formula  symmetry  system  method  remark  calculated energy band gap [eV]  experimental value
PtNb2S4Se2  C2/m  +2.4% biaxial strain in the (010) plane  HISS  -  0.00  -
Co2Ge2U  I4/mmm  -  HSE  -  0.00  band gap 0 eV (LT, ThCr2Si2 type, a metal, no gap)
RbRuS2  C2/c  3 GPa  TM  -  0.00  -
C5H5Cl3Ti  P21/m  1.5 GPa  DFT-LDA  -  2.40  -
ordered Hg0.75Cd0.25S0.5Se0.5  Cmm2  fixed Hg3PbS2Se2 cell  HSE  doubtful: it relaxed to a cell whose proportions differ from the given one's by over 8%  0.40  -
BiCl6MgRb  P312  4.5 GPa  DFT-LDA  -  3.60  -
Al6PSb5  Pmmm  3 GPa  HSE  -  0.00  -
Co5Pd4  I4/mmm  FM  GGA-PBEsol  -  0.00  -
CoIn4  Ibam  -  r2SCAN-L  -  0.00  -
ordered HgTe0.5S0.5  P1  uniaxial strain ∥ [100]: +3.6%, transverse dimensions constant  HSE  -  1.41  -
cotunnite (PbCl2)  Pnma  -  GW (G₀W₀@r2SCAN)  -  5.32  band gap 4.86 eV (probably a direct gap, at an unstated temperature, from optical spectra, on microcrystals embedded in NaCl)
magnesium metagermanate (MgGeO3)  P21/m  3 GPa  PBEsol+D3(BJ)  -  3.32  MgGeO3 (Pbca) at ambient pressure: optical gap 5.68 eV (polycrystal, 295 K, diffuse reflectance)